Tl2RuCl2Br4 (No. 12), -0.75% (010) biaxial strain by r2SCAN -> net magnetic moment μ 0.22 μB per atom
cubic BaFeO3 (No. 221), under uniaxial strain of -1.2% in the [001] direction by LDA -> net magnetic moment μ 0.70 μB per atom [experimental value: unstrained BaFeO3 (cubic perovskite, Pm-3m): saturation moment per atom = 0.7 μB (powder, in a saturating field, magnetisation)]
RbCoCrF6 (No. 149) by r2SCAN -> net magnetic moment μ 0.67 μB per atom
KNiRhCl6 (No. 162) by LDA -> net magnetic moment μ 0.22 μB per atom
MnGa2 (P4/mmm) by WC -> net magnetic moment μ 0.47 μB per atom
NiO (R-3m), +1.5% uniaxial strain along [1-100], other dimensions held by r2SCAN -> net magnetic moment μ 0.00 μB per atom
MnS6F2 (No. 12), opposite spins on successive (010) layers by rev-vdW-DF2 -> net magnetic moment μ 0.00 μB per atom
VAu3 (I4/mmm) by mBEEF (remark: not the ground state) -> net magnetic moment μ 0.64 μB per atom
Ba2UCoO6 (No. 225) by r2SCAN -> net magnetic moment μ 0.30 μB per atom
Cs2MoI3Br3 (No. 164), -1% (0001) biaxial strain by HSE06 -> net magnetic moment μ 0.22 μB per atom
Fe2Ni7 (No. 162) by OFR2 -> net magnetic moment μ 1.10 μB per atom
NbRh2Fe (No. 123) by rVV10 -> net magnetic moment μ 0.79 μB per atom
Hf3VS8 (No. 166) by rev-vdW-DF2+SOC (remark: doubtful) -> net magnetic moment μ 0.08 μB per atom
Au2Co2TeO6 (No. 12), +4.5% (010) biaxial strain by PBEsol -> net magnetic moment μ 0.54 μB per atom
NbVPd6 (No. 187) by PBEsol -> net magnetic moment μ 0.17 μB per atom
AlMnSb2O8 (Cmmm) by r2SCAN -> net magnetic moment μ 0.33 μB per atom